Computed values

When Ga3B2As5 (I-4m2) is calculated with hybrid DFT (HSE06) (remark: doubtful: it includes the strain energy of another functional's geometry), the formation enthalpy is -0.15 eV atom⁻¹.
When GaAs (F-43m) is measured, the volume is 22.59 Å³/atom (diffraction). When GaAs (C2/m) is calculated with DFT (LDA), the cell volume per atom is 22.5 Å³ per atom.
We ran hybrid DFT (HSE06) on V2Rh2ZnIn (P4mm) (remark: doubtful) and found that its N(E) within ~0.4 eV of E_F is 0.572 states/eV per atom.
When orthorhombic Mg2HgZnTe4 (Pmm2) is calculated with DFT-PBEsol, the formation enthalpy is -0.53 eV atom⁻¹.
In the lab, InGaP2 (alloy, F-43m) shows a band gap of 1.9 eV (295 K). When trigonal InGaP2 (P3m1) is calculated with GW (G₀W₀@PBE), the calculated minimum direct band gap is 1.268 eV.
When rhombohedral SrRuPb2O6 (R-3) is calculated with DFT (r2SCAN), the density is 7.851 g/cm^3, the average distance from each atom to its closest neighbor is 2.097 Å, the lattice constant a is 6.136 Å, the unit-cell edge length c is 13.60 Å and the average distance from the Sr site to its 6 nearest neighbors is 2.471 Å.
We ran DFT-PBEsol on orthorhombic BaAg2InSn (Imm2) and found that its formation enthalpy is -0.34 eV atom⁻¹.
We ran r²SCAN+rVV10 on HfRuIrTl (F-43m) and found that its cell volume per atom is 16.9 Å³ per atom.